Computed values

Compound & Space group & Case & Functional & Remark & Result & lab value \\
\hline
titanium(IV) oxide(B) & - & (0 0 1) slab, 18.8 Å film & GGA-PBEsol & - & surface energy γ 0.6 J/m2 & TiO2 (rutile, P42/mnm): mean surface energy = 2.2 J/m² (surface enthalpy) \\
orthorhombic HfZr3Au6In6 & Fmm2 & Zr(i) (q = 0), 32-atom cell & r2SCAN meta-GGA & - & density of electronic states g(E) within roughly 0.4 eV on either side of the Fermi level 0.542 states/eV per atom & - \\
orthorhombic CoNi & Pmmn & (0 0 1) slab, 8.5 Å film & MEAM (force field) & - & surface energy γ 2.4 J/m2 & - \\
orthorhombic InGaAlAs3 & Imm2 & (1 0 0) slab, 6.2 Å film & HSE06@PBE & - & calculated Eg 0.7 eV & - \\
rhombohedral GaAlSb2 & R3m & (11-20) slab, 11.0 Å film & PBE0@PBE & - & EA 3.6 eV & - \\
Ra & Im-3m & (110) surface, 10.7 Å film & GGA-PBEsol & - & surface energy γ 0.3 J/m2 & - \\
monoclinic zirconium titanate (ZrTiO4) & P21 & (0 0 1) slab, 15.2 Å film & vdW-DF-cx & - & calculated direct band gap 2.645 eV & bulk ZrTiO4 (alloy, Pbcn): band gap = 3.65 eV (diffuse reflectance at room temperature) \\
trigonal Cd5ZnSSe5 & P3m1 & v(Cd) (q = 0) (site 3 of 5), 36-atom cell & GGA-PBE & - & average nearest-neighbor outward relaxation at the defect site -0.216 Å; largest host-atom relaxation distance 0.238 Å & - \\
monoclinic HfPtS4 & C2/m & nanosheet, 2 layers & PBE+D3(BJ) & - & ionization energy 6.1 eV & - \\
monoclinic InGaSb2 & Cm & - & PET-OMat-S (machine-learned potential) & - & Hill-averaged shear modulus GH 21.61 GPa; polycrystalline Young's modulus (Hill) 54.72 GPa; Voigt-Reuss-Hill Poisson ratio ν_VRH 0.266; Vickers hardness HV from an empirical formula 3.263 GPa & - \\
B2 GdZn & - & (1 1 0) slab, 5.0 Å film & GGA-PBEsol & - & WF 3.3 eV & - \\
tetragonal MgCdS2 & P4/mmm & (1 1 0) slab, 8.0 Å film & GGA-PBE & doubtful: it includes the strain energy of another functional's geometry & surface energy γ 0.3 J/m2 & - \\